Simulation summary

Compound & Space group & System & Theory & Remark & Result & measured \\
\hline
montroydite (mercuric oxide) & No. 62 & [100]–[001] shear strain: +3.38% & vdW-DF-cx & doubtful: it relaxed to a cell whose proportions differ from the given one's by over 8% & lowest zone-center optical phonon frequency (negative if imaginary) 46.93 cm^-1 & - \\
Mg2AlSi & No. 38 & - & PET-OMat-S (machine-learned potential) & - & atomic volume 20.1 A^3/atom & - \\
K5H3F2 & No. 12 & - & PET-MAD-S 1.6 (machine-learned potential) & without LO-TO splitting & top zone-centre optical mode 745 cm^-1 & - \\
α-TeO2 & P41212 & -1.2% uniaxial strain along [100] & r²SCAN & - & unit-cell parameter c 7.708 Å; volumetric mass density 5.872 g/cc; mean nearest-neighbor separation 1.885 Å; distance from oxygen to the closest atom in its first coordination shell 1.884 Å; distance from oxygen to the furthest atom in its first coordination sphere 2.126 Å; mean strain normal to the load axis 0.532 % & unstrained TeO2 (P41212): density 5.9 g/cm³; unstrained TeO2 (paratellurite, tetragonal, P41212): a = 4.81, c = 7.613 Å \\
TiWCAs & No. 186 & - & r2SCAN+SOC & - & density of states within about 0.2 eV of the Fermi energy 0.402 states/eV per atom & - \\
YRu2Ga2C & P4/mmm & - & LDA & - & atomic volume 14.7 A^3/atom & - \\
Mo2Ru & I4/mmm & - & GGA-PBEsol & without LO-TO splitting & top zone-centre optical mode 245 cm^-1 & - \\
Ba2Cd4P2SbAs & I4mm & - & HSE06 & - & calculated band-gap energy 0.74 eV & - \\
SrCu2Se2 & No. 164 & - & GW (G0W0 from HSE06) & - & calculated lowest direct band-gap energy E_dir 1.553 eV & - \\
rock-salt hafnium carbide & - & +1% uniaxial deformation along [110] & r²SCAN & without LO-TO splitting & top zone-centre optical mode 427 cm^-1 & - \\
MgZrPdAg & F-43m & - & HISS+SOC & - & density of states within about 0.2 eV of the Fermi energy 0.612 states/eV per atom; avg. Fermi velocity vF 5.137 10⁵ m/s & - \\
RbTe & No. 55 & - & r²SCAN & without LO-TO splitting & top zone-centre optical mode 165 cm^-1 & - \\
CsCl2 & I4/mmm & -0.5% uniaxial strain along [100] & r²SCAN & - & unit-cell parameter c 20.76 Å; volumetric mass density 2.866 g/cc; mean nearest-neighbor separation 2.793 Å; distance from chlorine to the closest atom in its first coordination shell 2.172 Å; distance from chlorine to the furthest atom in its first coordination sphere 2.751 Å; mean strain normal to the load axis 0.149 % & - \\
CuRh3Al4 & No. 229 & - & r2SCAN+rVV10 & doubtful: it includes the strain energy of another functional's geometry & heat of formation -0.91 eV atom⁻¹ & - \\
TaNb2WP4 & Pmm2 & - & GGA-PBEsol & - & bulk modulus K 221 GPa & - \\
Mo2SeTe3 & Pm & +1.5% uniaxial strain along [100] & LDA & - & density of states within about 0.2 eV of the Fermi energy 0.396 states/eV per atom; elastic strain energy 1.785 meV atom⁻¹; applied uniaxial stress (σ > 0 for tension) 1.637 GPa & - \\
Al6N5P & No. 157 & +1.2% equibiaxial strain in (0001) & DD-PBE0 & - & calculated lowest direct band-gap energy E_dir 4.522 eV & - \\
Ti4S5Te3 & No. 156 & -1.2% uniaxial deformation along [11-20] & MS1 & - & density of states within about 0.4 eV of the Fermi energy 0.426 states/eV per atom & - \\
Zr2TiHfO8 & No. 21 & - & r²SCAN & - & calculated lowest direct band-gap energy E_dir 3.451 eV & - \\
anhydrite (calcium sulfate) & - & - & GGA-PBEsol & without LO-TO splitting & top zone-centre optical mode 1126 cm^-1 & highest zone-centre phonon 1160 cm⁻¹ (Raman) \\
CsCuSe & No. 63 & -2.4% uniaxial deformation along [100] & optPBE-vdW & - & atomic volume 37.0 A^3/atom & - \\
W2STe3 & No. 164 & - & rVV10 & - & single-crystal elastic constant C44 14.33 GPa; Hill-averaged Poisson ratio 0.226 & - \\
Sc2CuAuC & No. 123 & under 4 GPa pressure & r2SCAN+rVV10 & - & density of states within about 0.2 eV of the Fermi energy 0.486 states/eV per atom & - \\
LiCaScF6 & P3 & - & GGA-PBEsol & - & volumetric mass density 3.627 g/cc; mean nearest-neighbor separation 2.139 Å; a-axis lattice constant 5.621 Å; unit-cell parameter c 3.446 Å; ⟨d⟩ from the Li site to its 6 NNs 2.137 Å & - \\